* paraelectric LiNbO3, external pressure of 3 GPa: GGA-PBEsol average volume per atom 10.4 Å³ per atom; vs expt.: LiNbO3 (R-3c) at ambient pressure: volume 10.29 Å³/atom (diffraction)